Calculated properties

Within PET-OMAD-S (machine-learned potential), tetragonal Rh₃Cu (P4/mmm, No. 123) (remark: without LO-TO splitting) is found to have a top zone-centre optical mode of 254 cm⁻¹.
Within optB88-vdW, CuInSiS4 (I-4) (remark: without LO-TO splitting) is found to have a top zone-centre optical mode of 500 cm⁻¹.
orthorhombic ordered Cd₀.₂₅Zn₀.₇₅S (Amm2, No. 38) (with the lattice vectors of MgZn₃S₄) was studied in r2SCAN meta-GGA (remark: without LO-TO splitting), where its top zone-centre optical mode equals 347 cm⁻¹.
hexagonal Hf₂ScN (P6₃/mmc, No. 194) (-1.2% [112̄0] uniaxial strain) was studied in r2SCAN meta-GGA (remark: without LO-TO splitting), where its top zone-centre optical mode equals 491 cm⁻¹.
Within GGA-PBEsol, tetragonal TiMo₄Al₃ (I4/mmm, No. 139) (remark: without LO-TO splitting) is found to have a top zone-centre optical mode of 378 cm⁻¹.
Within r2SCAN meta-GGA, rhombohedral Ga₄AlBN₆ (R3, No. 146) (under 6 GPa) (remark: without LO-TO splitting) is found to have a top zone-centre optical mode of 826 cm⁻¹.
Within HSE06 hybrid DFT, triclinic KBiIn₂I₅Cl (P1, No. 1) (remark: without LO-TO splitting) is found to have a top zone-centre optical mode of 184 cm⁻¹.
Within r2SCAN meta-GGA, Cd3HgS2Se2 (R3m) (+2.25% shear strain between [0001] and [11-20]) (remark: without LO-TO splitting) is found to have a top zone-centre optical mode of 280 cm⁻¹.
tetragonal RhTaO₄ (I4₁md, No. 109) was studied in r2SCAN meta-GGA (remark: without LO-TO splitting), where its top zone-centre optical mode equals 837 cm⁻¹.
TaIr2Cu (I4/mmm) (-1.6% biaxial strain in the (001) plane) was studied in GGA-PBEsol (remark: without LO-TO splitting), where its top zone-centre optical mode equals 204 cm⁻¹.
tetragonal ordered Hf₀.₅Zr₀.₅N (P4/mmm, No. 123) was studied in PET-OMat-S (machine-learned potential) (remark: without LO-TO splitting), where its top zone-centre optical mode equals 486 cm⁻¹.
Within rVV10, trigonal HfTi₂S₆ (P3̄1m, No. 162) (biaxial ε∥ = -1%, (0001) plane) (remark: without LO-TO splitting) is found to have a top zone-centre optical mode of 337 cm⁻¹.
Within Stillinger-Weber (force field), CdZn3Hg2S5Se (Cm) (+2.4% biaxial strain in the (001) plane) (remark: without LO-TO splitting) is found to have a top zone-centre optical mode of 442 cm⁻¹.
Sr2ZnCdO2Se2 (Cm) (on the lattice of Sr2ZnCdO2Te2) was studied in r2SCAN meta-GGA (remark: without LO-TO splitting), where its top zone-centre optical mode equals 469 cm⁻¹.
tetragonal Ca₄AuCu (I422, No. 97) (biaxial ε∥ = +1%, (001) plane) was studied in r2SCAN meta-GGA (remark: without LO-TO splitting), where its top zone-centre optical mode equals 190 cm⁻¹.
NiAs-type SnCu was studied in optB88-vdW (remark: without LO-TO splitting), where its top zone-centre optical mode equals 199 cm⁻¹.
rhombohedral PbCdSTe (R3m, No. 160) was studied in r2SCAN meta-GGA (remark: without LO-TO splitting), where its top zone-centre optical mode equals 229 cm⁻¹.
triclinic Ga₃Bi₃Te₄Se₂ (P1̄, No. 2) was studied in GGA-PBEsol (remark: without LO-TO splitting), where its top zone-centre optical mode equals 126 cm⁻¹.
Within r2SCAN meta-GGA, triclinic CaAl₂SeTe₃ (P1, No. 1) (remark: doubtful: the cells may differ in a second way, such as a distortion that only some of them made, so their differences needn't come from the stated change; without LO-TO splitting) is found to have a top zone-centre optical mode of 364 cm⁻¹.
trigonal BaSr₂Te₃ (P3̄m1, No. 164) was studied in r2SCAN meta-GGA (remark: without LO-TO splitting), where its top zone-centre optical mode equals 150 cm⁻¹.
orthorhombic Ga (Cmcm, No. 63) was studied in r2SCAN meta-GGA (remark: without LO-TO splitting), where its top zone-centre optical mode equals 188 cm⁻¹. Measurements on Ga (Cmce) find a highest zone-centre phonon of 246 cm⁻¹ (Raman scattering).
Within AM05, rock-salt GaN (remark: without LO-TO splitting) is found to have a top zone-centre optical mode of 245 cm⁻¹. In experiments on GaN (F-43m), the highest zone-centre phonon is 552 cm⁻¹.
Within HSE06 hybrid DFT, tetragonal Li₂AlBSe₄ (I4̄, No. 82) (remark: without LO-TO splitting) is found to have a top zone-centre optical mode of 582 cm⁻¹.
rhombohedral La2MnNiO6 (R-3) was studied in GGA-PBEsol (remark: without LO-TO splitting), where its top zone-centre optical mode equals 641 cm⁻¹.